First-principles data

r2SCAN run on Pd3 Te2 [Cmcm] finished: heat of formation = -0.34 eV/atom
r2SCAN+rVV10 run on Li2UBr6 [P-31c] finished: heat of formation = -1.67 eV/atom
r2SCAN run on Al1 Lu3 O6 [R-3] finished: heat of formation = -3.71 eV/atom
r2SCAN+U run on Fe1 Li1 O6 Si2 [C2/c] finished: heat of formation = -2.68 eV/atom
r2SCAN run on Eu1 O4 S1 [Pnma] finished: heat of formation = -2.35 eV/atom
r2SCAN run on Al3 Cs2 F12 Li1 [R-3m] finished: heat of formation = -3.68 eV/atom
r2SCAN run on Hf2 O7 Sr3 [Ccce] finished: heat of formation = -3.53 eV/atom
r2SCAN+rVV10 run on W3Se4S2 [P-6m2] finished: heat of formation = -0.69 eV/atom
r2SCAN run on Cu1 Hf1 S5 Sr2 [Cmc21] finished: heat of formation = -1.73 eV/atom
r2SCAN+rVV10 run on Cd4 S1 Se1 Te2 [I-42m] finished: heat of formation = -0.61 eV/atom
r2SCAN run on P3 Pd7 [R-3] finished: heat of formation = -0.50 eV/atom
r2SCAN run on filled skutterudite LaFe4As12 [Im-3] finished: heat of formation = -0.33 eV/atom
r2SCAN run on Cl1 Dy1 O3 Se1 [Pnma] finished: heat of formation = -2.24 eV/atom
r2SCAN run on F4 Li1 Sb1 [P213] finished: heat of formation = -2.72 eV/atom
r2SCAN run on HfPdAs [P-62m] finished: heat of formation = -0.83 eV/atom
r2SCAN run on Li2CN2 [I4/mmm] finished: heat of formation = -0.77 eV/atom
r2SCAN+rVV10 run on FeOCl-type ZrNI finished: heat of formation = -1.67 eV/atom
r2SCAN run on Cd1 Cu2 Nd2 [Cmmm] finished: heat of formation = -0.28 eV/atom
r2SCAN run on shandite Ni3Sn2S2 finished: heat of formation = -0.39 eV/atom
r2SCAN run on O6 Ru1 Sr1 Te1 [P312] finished: heat of formation = -1.71 eV/atom
r2SCAN+rVV10 run on In2 Se1 Te2 [I41md] finished: heat of formation = -0.42 eV/atom
r2SCAN+rVV10 run on Cl4 Cu1 Rb2 [Cmce] finished: heat of formation = -1.69 eV/atom
r2SCAN+U run on Ca1 Ni2 O6 Te1 [R3] finished: heat of formation = -1.74 eV/atom
r2SCAN run on K1 Nd1 O3 Pd1 [C2/m] finished: heat of formation = -2.15 eV/atom
r2SCAN+rVV10 run on Er2 Mg1 Se4 [Fd-3m] finished: heat of formation = -1.98 eV/atom
r2SCAN+U run on NiPdAu2O4 [C2/m] finished: heat of formation = -0.66 eV/atom
r2SCAN+U run on Ba4 Mn3 Nd1 O12 [R-3m] finished: heat of formation = -2.65 eV/atom
r2SCAN run on O8 P2 Si1 Sr1 [C2/m] finished: heat of formation = -2.82 eV/atom
r2SCAN run on Cu2 P7 [C2/m] finished: heat of formation = -0.15 eV/atom
r2SCAN+rVV10 run on Al(OH)2Br·2H2O [C2/c] finished: heat of formation = -1.49 eV/atom
r2SCAN+rVV10 run on S2 Zr1 [R-3m] finished: heat of formation = -1.79 eV/atom [experiment: S2 Zr1 (P-3m1): formation enthalpy = -573 kJ/mol (powder, assessed value from the OECD NEA thermochemical review)]
r2SCAN run on S4 V5 [I4/m] finished: heat of formation = -1.08 eV/atom